hybrid DFT (HSE06) gives Y₂Ag₂Sn (P2/m, No. 10) a theoretical band gap of 0.00 eV. PBEsol+DMFT predicts that Ta2NbGa2 (P4/mbm) has a theoretical band gap of 0.00 eV. revTPSS gives RuSn₂ (I4/mcm, No. 140) ((100)-plane biaxial strain: -0.8%) an average DOS within approximately ±0.2 eV of the Fermi level of 0.644 states/eV per atom. DFT (r2SCAN) predicts that CaMgGe (F4̄3m, No. 216) has a lattice parameter a of 6.759 angstrom, a density of 2.947 g/cm³ and a mean nearest-neighbour (NN) spacing of 2.927 angstrom. r2SCAN+D3(BJ) gives PtSe₂ (platinum diselenide) (R3̄m, No. 166) (external pressure of 2 GPa) a lowest zone-center optical phonon frequency (negative if imaginary) of 180.2 cm-1. DFT (r2SCAN) gives RhCu₄Al₅ (P4/m, No. 83) an average DOS within approximately ±0.2 eV of the Fermi level of 0.217 states/eV per atom. WC gives ordered Sn₀.₂₅Ge₀.₇₅ (P4̄m2, No. 115) a V/N of 25.7 Å³/atom. hybrid DFT (HSE06) predicts that ordered Cd₀.₆₂₅Hg₀.₃₇₅S (P3m1, No. 156) ((0001)-plane biaxial strain: -3%) has a lowest zone-center optical phonon frequency (negative if imaginary) of 16.46 cm-1. SevenNet-l3i5 (machine-learned potential) predicts that TaW₃Ni₂ (Fmm2, No. 42) has a ΔEf of -0.16 eV atom⁻¹. DFT (r2SCAN) predicts that Na3MoO3F3 (R3) has a ΔEf of -2.64 eV atom⁻¹. DFT (PBEsol) gives AgCuHgSiSe₄ (I4̄, No. 82) a V/N of 23.5 Å³/atom. PBEsol+DMFT predicts that NbWCr2 (Fm-3m) has a maximum long-time d-shell magnetic moment in the paramagnetic phase of 0.164 Bohr magnetons, a maximum instantaneous local moment of a d shell of 1.882 Bohr magnetons and a ratio of the quasiparticle effective mass to the band mass of 1.188. hybrid DFT (HSE06) gives zinc-blende CdTe (F-43m) a V/N of 35.3 Å³/atom. When CdTe (F-43m) is measured, the volume is 34.01 Å³/atom (diffraction). DFT (r2SCAN) predicts that V4Co4SiGe3 (P-43m) has a lowest zone-center optical phonon frequency (negative if imaginary) of 153.6 cm-1. r2SCAN+rVV10 predicts that MnV₃Se₈ (P3̄m1, No. 164) has a density of 5.636 g/cm³, a mean nearest-neighbour (NN) spacing of 2.484 angstrom, a lattice parameter a of 6.920 angstrom, a c of 5.964 angstrom, an average distance from Mn to its 6 nearest neighbors of 2.473 angstrom and an average distance from V to its 6 nearest neighbors of 2.499 angstrom. r2SCAN-L predicts that YPd6Si (P4/mmm) has an average DOS within approximately ±0.2 eV of the Fermi level of 0.373 states/eV per atom.